Simulation summary

According to PBE0, cubic perovskite rubidium calcium fluoride has a formation energy from the elements of -3.59 eV/atom.

According to vdW-DF3-opt2, LaNiO2 [P4/mmm] has a formation energy from the elements of -2.38 eV/atom.

At the GGA-PBEsol level, NdAlGe [I41md] shows a formation energy from the elements of -0.72 eV/atom.

According to r²SCAN, zircon (ZrSiO4) has a formation energy from the elements of -3.43 eV/atom. Measurements on it find a formation enthalpy of -2031.5 kJ/mol (zircon, 298 K).

According to r²SCAN, NaCl-type ytterbium monoselenide has a formation energy from the elements of -2.26 eV/atom. As measured, it has a formation enthalpy of -443.9 kJ/mol (298 K, mean of second and third law, EuSe thermal functions used, Knudsen weight loss).

At the optB88-vdW level, cubic gadolinium hexaboride [Pm-3m, cubic] shows a formation energy from the elements of -0.48 eV/atom.

At the PET-OMATPES (a learned potential that was trained on r2SCAN), at its own relaxed structure and not DFT's level, Heusler Co2MnGe shows a formation energy from the elements of -0.34 eV/atom. As measured, it has a formation enthalpy of -127 kJ/mol, or -0.328 eV per atom (give or take 0.031, at 298 K, by direct synthesis calorimetry).

According to r²SCAN, BaTe4O9 [C2/c] has a formation energy from the elements of -1.46 eV/atom.

According to r2SCAN-L, chalcopyrite cadmium germanium arsenide has a formation energy from the elements of -0.12 eV/atom. In the lab, CdGeAs2 (I-42d) shows a formation enthalpy of -64.8 kJ/mol, or -0.168 eV/atom.

At the LAK level, rhombohedral NaInSe2 [R-3m, rhombohedral] shows a formation energy from the elements of -0.99 eV/atom.

According to MS2, orthorhombic ferrous metasilicate [Pbca, orthorhombic] has a formation energy from the elements of -2.11 eV/atom. As measured, FeSiO3 (Pbca) has a formation enthalpy of -1195 kJ/mol (orthorhombic).

According to revTPSS, Pd3Pb [Pm-3m] has a formation energy from the elements of -0.31 eV/atom. When it is measured, the formation enthalpy is -118 kJ/mol (give or take 0.032, by direct synthesis calorimetry).

According to r2SCAN+D3, tetragonal thallium indium diselenide has a formation energy from the elements of -0.67 eV/atom.

At the r2SCAN0 level, monoclinic Rb5Li6B11O22 [C2, monoclinic] shows a formation energy from the elements of -2.55 eV/atom.

At the BEEF-vdW, with its ensemble's spread level, B2 YAu [Pm-3m, cubic] shows a formation energy from the elements of -0.84 eV/atom.

According to PET-OMATPES (a learned potential that was trained on r2SCAN), at its own relaxed structure and not DFT's, CdI2-type TiCl2 [P-3m1] has a formation energy from the elements of -1.74 eV/atom. Experiment gives TiCl2 (P-3m1) a formation enthalpy of -1.78 eV/atom (298 K).